Simulation summary

Compound & Symmetry & Case & Theory & Remark & Result & lab value \\
\hline
rock salt HfN & Fm-3m & - & PBEsol & - & volume per atom 11.4 Å³/atom & volume = 11.53 Å³/atom (diffraction) \\
hexagonal LaBr3 & P63/m & - & revTPSS & - & E_form -2.12 eV per atom & formation enthalpy = -904.3 kJ/mol (298.15 K, quoted from Cordfunke and Konings' critical assessment) \\
Ag2Nb(S2)(P2S6) & Pnma & - & PBE & - & volume per atom 22.3 Å³/atom & volume = 20.92 Å³/atom (diffraction) \\
danburite (CaSi2B2O8) & - & - & r2SCAN+rVV10 & - & lattice parameter along the a axis 7.987 Å; b-axis lattice constant 7.721 Å; c lattice constant 8.746 Å & a = 8.037, b = 7.722, c = 8.757 Å (298 K, diffraction, on the paper's own axes) \\
K2AgVS4 & Fddd & - & r2SCAN+rVV10 & - & E_form -1.11 eV per atom & - \\
Ni3P & I-4 & - & B3LYP & - & E_form -0.35 eV per atom & formation enthalpy = -0.544 eV/atom (298 K) \\
rock salt NaCl & - & - & revPBE & - & low-frequency dielectric constant 7.6 & static permittivity = 5.9 (halite, 100 Hz to 10 MHz) \\
TlBiS2 & R-3m & - & PBEsol & - & E_form -0.43 eV per atom & - \\
t-ZrO2 & - & - & r2SCANh & - & lattice parameter along the a axis 3.593 Å; c lattice constant 5.209 Å & a = 5.11 Å (tetragonal, face-centred fluorite-type cell) \\
gadolinium orthoferrite (GdFeO3) & - & - & PBE+D3, under hydrostatic pressure & - & incompressibility 172 GPa & bulk modulus = 182.9 GPa (orthorhombic perovskite, single crystal, high-pressure single-crystal X-ray diffraction) \\
La2MgTiO6 & P21/c & on the r2SCAN structure & r2SCAN with independent particles and HSE06's gap & - & electronic part of the relative permittivity (ε_el) 4.45 & - \\
tetragonal TlSe & I4/mcm & - & LDA & - & volume per atom 26.2 Å³/atom & volume = 28.02 Å³/atom (diffraction) \\
C15 HfV2 & - & - & PBEsol & - & lattice parameter along the a axis 7.220 Å & a = 7.37 Å (hydrogen-free compound) \\
WTe2 & Pmn21 & - & optB86b-vdW & - & magnetic moment per atom 0.00 μ_B/atom & - \\
KNb3O8 & Cmcm & r²SCAN-relaxed geometry & G0W0 from r2SCAN & - & calculated energy gap 4.59 eV & optical gap = 3.7 eV (at an unstated temperature, on a powder) \\
K3SbS4 & Cmc21 & - & PBE & - & E_form -0.90 eV per atom & - \\
alpha-LiZnPO4 & - & - & PBEsol & - & lattice parameter along the a axis 17.267 Å; b-axis lattice constant 9.754 Å; c lattice constant 17.144 Å; crystallographic angle β 111.02 degrees & - \\
otavite (CdCO3) & R-3c & - & revPBE+D3, Reuss's bound, as under hydrostatic pressure & - & incompressibility 88 GPa & bulk modulus = 98 GPa (powder, 295 K, X-ray P-V data to 7.3 GPa) \\
Pb2VO2(SeO3)2Cl & P21 & r²SCAN-relaxed geometry & mBJ & - & calculated energy gap 1.71 eV & Pb2VO2(SeO3)2Cl (monoclinic): band gap = 2.41 eV \\
type-II clathrate Na3Si17 & - & - & vdW-DF2 & - & longitudinal elastic wave velocity 7.43 km s⁻¹; transverse sound velocity 4.50 km s⁻¹; θ_D 534 K & Debye temperature = 575 K (type-II clathrate, calorimetric, heat capacity) \\
red bronze KMo3O9 & C2/m & - & HSEsol & - & lattice parameter along the a axis 14.767 Å; b-axis lattice constant 7.607 Å; c lattice constant 6.328 Å; crystallographic angle β 92.52 degrees & - \\
K3SmAs2S8 & C2/c & - & SCAN & 4f levels left out & calculated E_g^dir 2.17 eV & band gap = 2.2 eV (UV/vis/NIR spectroscopy) \\
Co3S4 & Fd-3m & - & PBE0 & - & calculated E_g^dir 2.99 eV & - \\
Tl6SeI4 & P4/mnc & - & revPBE & it relaxed far from the starting structure & lattice parameter along the a axis 10.179 Å; c lattice constant 10.336 Å & a = 9.18, c = 9.68 Å \\
full-Heusler Ni2NbGa & - & - & PET-OMATPES (a learned potential that was trained on r2SCAN), at its own relaxed structure and not DFT's & - & volume per atom 13.2 Å³/atom & - \\
hcp Tc & - & - & revTPSS & - & lattice parameter along the a axis 2.726 Å; c lattice constant 4.373 Å & a = 2.738, c = 4.393 Å (hcp (Mg type), 298 K) \\
YbAgGe & P-62m & - & B3LYP & - & lattice parameter along the a axis 7.310 Å; c lattice constant 4.420 Å & a = 7.052, c = 4.139 Å (diffraction) \\
rock salt CaSe & - & - & PBEsol & - & electronic part of the relative permittivity (ε_el) 5.84 & electronic permittivity = 5.04 (rock-salt) \\
marshite (CuI) & - & - & r2SCANh & - & low-frequency dielectric constant 6.6 & static permittivity = 6.5 (experimental value quoted from Hanson et al.) \\
K3B6O10Cl & R3m & - & r2SCAN0 & - & E_form -2.61 eV per atom & - \\
PdIn & Pm-3m & - & r2SCAN+D3 & - & lattice parameter along the a axis 3.248 Å & a = 3.25 Å (B2) \\
C40 VSi2 & P6422 & - & B3LYP & - & magnetic moment per atom 0.10 μ_B/atom & - \\